According to DFT (LDA), a (001)-oriented rock-salt SrS surface (film thickness 12.0 Å) (remark: doubtful: it includes the strain energy of another functional's geometry) has a surface formation energy of 0.5 J/m^2. According to DFT-HSE06, neutral Va_In in barium indium silicide (Ba5InSi2) (space group I4/mcm) (32-atom cell, μ_i = μ_i(pure element)) (remark: doubtful: it includes the strain energy of another functional's geometry) has a formation enthalpy of 1.0 eV. At the DFT-HSE06 level, the (100) surface of zinc chromium oxide (Zn2Cr3O8) (space group C2/m) (film thickness 14.2 Å) shows a magnetic moment of 0.5 μB/atom. At the DFT (LDA) level, the (110) surface of magnesium copper phosphide (MgCuP) (space group F-43m) (film thickness 4.1 Å) (remark: doubtful: it includes the strain energy of another functional's geometry) shows a surface formation energy of 0.8 J/m^2. According to PET-OMAD-S (machine-learned potential), the (11-20) surface of yttrium hafnium nitride (YHf2N3) (space group P-3m1) (film thickness 6.5 Å) has a surface formation energy of 2.6 J/m^2. At the AM05 level, CaPtSn (space group P31m) shows an average DOS within approximately ±0.4 eV of the Fermi level of 0.483 states/eV per atom. According to AM05, Ca4Cd3CuO8 (space group I4/mmm) (remark: doubtful: it includes the strain energy of another functional's geometry) has a ΔH_f of -1.8 eV/atom. At the HISS+SOC level, InGaP2 (space group R-3m) shows a calculated band-gap energy of 0.9 eV. When InGaP2 (alloy, F-43m) is measured, the band gap is 1.9 eV (295 K). At the SevenNet-0 (machine-learned potential) level, Nb_Co in L12 Co3V (1 out of 24) shows an energy of substitution of 0.4 eV. According to DFT-r2SCAN, a (001)-oriented slab of silver tin manganese telluride (AgSnMnTe3) (roughly 9 angstroms thick, using the ordered phase's crystallographic axes, outermost tellurium atoms replaced by selenium) has a maximum spin magnetic moment on a single atom of 4.236 μ_B. At the SOGGA level, a neutral Mn-on-Co antisite in V3Mn2Co (space group P4/mmm) (24-atom cell, from the pure elements) (remark: doubtful: it includes the strain energy of another functional's geometry) shows a formation enthalpy of -0.4 eV. At the DFT-PBEsol level, intermetallic MgScGa (space group P-62m) shows an average volume per atom of 19 Å^3/atom. At the DFT-PBEsol level, vanadium replacing Ag in L12 AgPt3 (1 out of 8) (remark: doubtful) shows an energy of substitution of -2.4 eV. At the PET-MAD-S 1.6 (machine-learned potential) level, In4Ga4SeSTe6 (space group Pm) shows a ΔH_f of -0.3 eV/atom. At the DFT-r2SCAN level, a (11-20) film of Au2InSn (about 8 Å thick (on the ordered crystal's own axes), with Al for the outermost In) shows an average DOS within approximately ±0.2 eV of the Fermi level of 0.285 states/eV per atom. According to DFT-PBEsol, CaLaPt4 (space group F-43m) has an average DOS within approximately ±0.4 eV of the Fermi level of 0.582 states/eV per atom.